hexagonal zinc telluride [P6$_{3}$mc] (+1.2% biaxial strain in the (10-10) plane) was studied in PBEsol, where its calculated direct gap E$_{g}$,dir equals 1.114 eV. Experimentally, ZnTe (P63mc) has a band gap of 2.3 eV (nanostructure, micro-photoluminescence of single nanowires at room temperature). Within rVV10, AcHgO$_{6}$I [P312] (+3% biaxial strain in the (10-10) plane) is found to have a calculated direct gap E$_{g}$,dir of 1.064 eV. Rb2Mg2SbBi [P4mm] was studied in r2SCAN+rVV10, where its calculated direct gap E$_{g}$,dir equals 1.219 eV. Within GW (G0W0 from r2SCAN), MgCdO$_{2}$ [R3m] (at 8 GPa) is found to have a calculated direct gap E$_{g}$,dir of 2.339 eV.